formula	space group	system	method	remark	top zone-centre optical mode [1/cm]	experiment
L12 Pt3Sn	Pm-3m	-2.25% biaxial strain in the (110) plane	PBE	without LO-TO splitting	175	-
ordered Ge$_{0.875}$Si$_{0.125}$	P3m1, no. 156	-2.25% [11$\bar{2}$0] uniaxial strain, lateral dimensions fixed	PET-OMAD-S (machine-learned potential)	without LO-TO splitting	392	-
ordered Mg$_{0.25}$Zn$_{0.75}$O	Pmm2, no. 25	biaxially strained by -1% in the (001) plane	rigid-ion Morse (force field)	without LO-TO splitting	639	-
Mg$_3$GaAs	Pm$\bar{3}$m, no. 221	-	PET-MAD-S 1.6 (machine-learned potential)	without LO-TO splitting	417	-
HgZnTe2	P-4m2	+3% biaxial strain in the (110) plane	PET-OMat-S (machine-learned potential)	without LO-TO splitting	154	-
B1 cadmium selenide	-	-	PBEsol	without LO-TO splitting	100	CdSe (wurtzite, P63mc): zone-centre TO phonon = 170 cm⁻¹ (E1)
WVC$_2$	Pmm2, no. 25	-	PET-OMat-S (machine-learned potential)	without LO-TO splitting	643	-
zirconium germanate	Pmn2$_1$, no. 31	-	SevenNet-0+D3(BJ) (machine-learned potential)	without LO-TO splitting	788	ZrGeO4 (I41/a): highest zone-centre phonon = 802 cm⁻¹ (powder, Raman spectroscopy)
ZrNbCrN3	Imm2	-	SevenNet-0 (machine-learned potential)	without LO-TO splitting	480	-
Sn2Si3CGe4	R3m	-	PET-MAD-S 1.6 (machine-learned potential)	without LO-TO splitting	759	-
vanadium mononitride	P6$_3$/mmc, no. 194	biaxially strained by -3% in the (0001) plane	r2SCAN	without LO-TO splitting	628	-
cubic perovskite PbMoO$_3$	-	-	PET-OMAD-S (machine-learned potential)	without LO-TO splitting	560	-
Sc3TiN4	Pm-3m	-	r2SCAN	without LO-TO splitting	578	-
FePd	P63/mmc	-	EAM (force field)	without LO-TO splitting	240	-
B27 titanium monosilicide	-	-	PET-OMat-S (machine-learned potential)	without LO-TO splitting	440	-
VSnS$_4$	Cmmm, no. 65	-	AM05	without LO-TO splitting	358	-